DFT results

GGA-PBEsol run on cubic V3P (Pm-3n) finished: lowest q = 0 optical phonon frequency ν_opt (minus sign if imaginary) = 232.0 cm-1
r2SCAN+SOC run on orthorhombic Zr2AlSiGe (Imm2) finished: D(E) averaged from about 0.2 eV below to about 0.2 eV above EF = 0.395 states/eV per atom
PBEsol0 run on Rb3BAs2 (C2/c), at 1.5 GPa finished: calculated direct band gap = 3.058 eV
PET-MAD-S 1.6 (machine-learned potential) run on orthorhombic BaSrPt2Ge6 (Amm2) (remark: without LO-TO splitting) finished: highest phonon wavenumber at q = 0 (without LO–TO splitting) = 216 cm-1
DFT-LDA run on 1T-VSe2, +1% strain applied along the [0001] axis (remark: doubtful) finished: volume per atom = 18.3 Å3/atom
GGA-PBEsol run on rhombohedral KScTe2 (R-3m) finished: conduction-band effective mass = 0.59 m_e
GGA-PBEsol run on triclinic In5GaN4As2 (P1) finished: empirical-model Hv = 6.008 GPa, polycrystalline P-wave velocity = 4.877 km/s, polycrystalline shear wave velocity = 2.470 km/s, ΘD (elastic) = 314.4 K
DFT-LDA run on monoclinic CaRuO4F (C2/m) finished: magnetic moment = 0.12 μB per atom
HSE06 hybrid DFT run on WAl (P63/mmc) finished: calculated band gap = 0.00 eV
GGA-PBEsol run on rhombohedral GeSi8C (R3m) finished: formation energy per atom = 0.20 eV/atom
MS2 run on tetragonal Nb3Fe2Pd (P4/mmm) finished: magnetic moment = 0.40 μB per atom
optPBE-vdW run on cubic CmPt2 (Fd-3m) finished: D(E) averaged from about 0.2 eV below to about 0.2 eV above EF = 0.502 states/eV per atom, electron spin polarization in an energy window around EF = 2.87 %, max. atomic spin moment ms = 6.710 μ_B
HSE06 hybrid DFT run on trigonal Sn3Ge2Si3 (P3m1), P = 2 GPa finished: calculated band gap = 0.00 eV
MACE-MPA-0 (machine-learned potential) run on cubic HfPdZn2 (F-43m) finished: formation energy per atom = -0.42 eV/atom
optB88-vdW run on rhombohedral PdAu2Sn4 (R-3m) finished: calculated band gap = 0.00 eV
PBEsol+DMFT run on hexagonal V4AuSnC2 (P-6m2) finished: max. long-lived d moment (PM state) = 0.171 μ_B, largest equal-time local magnetic moment of any d shell = 1.825 μ_B, quasiparticle mass enhancement 1/Z = 1.209
r2SCAN meta-GGA run on trigonal SrCaAg2P2 (P-3m1) (remark: doubtful) finished: conduction-band effective mass = 0.98 m_e
SevenNet-0 (machine-learned potential) run on tetragonal CuCd2GaTe4 (I-42m) finished: lowest q = 0 optical phonon frequency ν_opt (minus sign if imaginary) = 40.17 cm-1
MS-PBEl run on BaSrSn (F-43m) finished: hole eff. mass (directional harmonic avg.) = 0.597 m_e
HSE06 hybrid DFT run on hexagonal Ta2Mo3N5 (P-6m2) finished: formation energy per atom = -0.62 eV/atom
GGA-PBEsol run on In2S3 (I41md) finished: volume per atom = 30.1 Å3/atom; vs experiment: In2S3 (R-3c): volume = 21.83 Å³/atom (diffraction)
GGA-PBEsol run on Ga2AlSb3 (F222) finished: volume per atom = 22.9 Å3/atom
HISS run on monoclinic YIn2Te2S2 (Cm), same cell size and shape as ScIn2Te2S2 finished: D(E) averaged from about 0.2 eV below to about 0.2 eV above EF = 0.248 states/eV per atom
HISS run on chalcopyrite AgGaSe2 (I-42d) finished: volume per atom = 24.7 Å3/atom; vs experiment: volume = 24.42 Å³/atom (diffraction)